Computed values

Na2CaSnSTe3 (space group Cm, monoclinic), +2% biaxial strain in the (100) plane by r2SCAN meta-GGA => energy relative to the unstrained cell 2.835 meV/atom, mean in-plane stress, positive in tension 0.606 GPa
HfZrMoCu (space group P4mm) by DFT (PBEsol) (remark: without LO-TO splitting) => highest zone-center phonon 217 cm⁻¹
α-PbO2-type SnO2 by DFT-LDA => volume 11.7 Å³ per atom; vs experimental value: SnO2 (P42/mnm): volume 11.92 Å³/atom (diffraction)
intermetallic Y2Pt2Sn (space group Immm, orthorhombic) by DFT (PBEsol) => longitudinal speed of sound in a polycrystal 4.007 km/s, transverse speed of sound in a polycrystal 1.890 km/s, elastic Debye temperature 228.1 K
4H-Ge (space group P63/mmc, hexagonal), +3.6% biaxial strain in the (11-20) plane by r2SCAN meta-GGA => strain normal to the (11-20) plane -1.148 %
Ge2SiC (space group Pmm2), +3% biaxial strain in the (001) plane, other dimensions held by DFT (PBEsol) (remark: doubtful: the k-mesh, or the interpolation on it, may be too coarse) => energy relative to the unstrained cell 20.63 meV/atom, mean in-plane stress, positive in tension 6.640 GPa
MoTlOCl4 (space group C2), +0.75% biaxial strain in the (100) plane by r2SCAN+rVV10 => magnetic moment 0.14 μB per atom
LiInSi2O6 (space group C222, orthorhombic) by sX-LDA => computed band gap 4.96 eV
intermetallic MgTaRh2 (space group P4/mmm, tetragonal) by DFT (PBEsol) => density of states within about 0.2 eV of the Fermi level 0.737 states/eV per atom, mean Fermi velocity 3.829 10⁵ m/s, shear modulus (Hill average) 56.26 GPa, Young's modulus (Hill average) 148.4 GPa, elastic constant C11 191.1 GPa, elastic constant C12 100.0 GPa
tantalum hafnium molybdenum phosphide Ta2HfMoP4 (space group Pmm2, orthorhombic) by DFT (PBEsol) (remark: doubtful) => phonon-limited resistivity at 300 K 36.9 μΩ cm
lithium beryllium antimonide LiBeSb (space group P63mc, hexagonal) by r2SCAN meta-GGA => lattice constant a 4.167 Å, lattice constant c 6.771 Å, density 4.491 g/cm³, mean distance to the nearest neighbour 2.555 Å; vs experimental value: a = 4.154, c = 6.739 Å (diffraction)
strontium copper lead telluride Sr2CuPbTe4 (space group P2/m, monoclinic) by DFT (PBEsol) => formation energy -0.74 eV per atom
platinum indium nitride Pt6In2N (space group Fm-3m, cubic) by SOGGA => volume 15.2 Å³ per atom
V4CN (space group P-3m1) by BEEF-vdW => density of states within about 0.2 eV of the Fermi level 0.587 states/eV per atom
Al4NP3 (space group P-4m2, tetragonal), on the lattice of Ga4NP3 by r2SCAN meta-GGA => computed band gap 1.41 eV
yttrium zirconium nitride YZr2N3 (space group P-3m1, trigonal) by r2SCAN meta-GGA => density of states within about 0.2 eV of the Fermi level 0.261 states/eV per atom